Fe2TeO6 (P42/mnm): calculated and measured properties

Lattice constant a: calculated: PBE+U 4.67 Å; PBEsol 4.429 Å; r2SCAN 4.627 Å | measured: 4.606 Å (diffraction)
Volume: calculated: PBEsol 9.782 Å³/atom; PBE+U 11.16 Å³/atom; PBE 11.1 Å³/atom; r2SCAN+rVV10 10.67 Å³/atom; r2SCAN 10.75 Å³/atom; r2SCAN+U+rVV10 10.73 Å³/atom; r2SCAN+U 10.81 Å³/atom; r2SCANh 10.66 Å³/atom; SevenNet-0 (machine-learned potential) 11.17 Å³/atom | measured: 10.69 Å³/atom (diffraction)
Highest zone-center phonon (calculated without LO-TO splitting): calculated: r2SCAN+U 762 cm⁻¹ | measured: 785 cm⁻¹ (inverse trirutile, ceramic, Raman spectroscopy)
Lattice constant c: calculated: r2SCAN 9.093 Å; PBEsol 8.976 Å; PBE+U 9.212 Å | measured: 9.087 Å (trirutile)